DFT results

Q: What does HSE give for Cu$_{2}$GeIn$_{2}$Se$_{8}$Si (space group C2)?
A: The volume is 25.8 Å³/atom.

Q: What does MACE-MPA-0 (machine-learned potential) give for SrZn2 (space group P63/mmc)?
A: The volume is 22.8 Å³/atom.
When SrZn2 (Imma) is measured, the volume is 24.28 Å³/atom (diffraction).

Task: estimate the r²SCAN result for AlAsGa$_{4}$N$_{2}$P$_{2}$ (space group Pm).
Answer: volume 17.0 Å³/atom

Task: estimate the HSE result for BaCaCdSb$_{2}$ (space group Cmc2$_{1}$).
Answer: volume 33.4 Å³/atom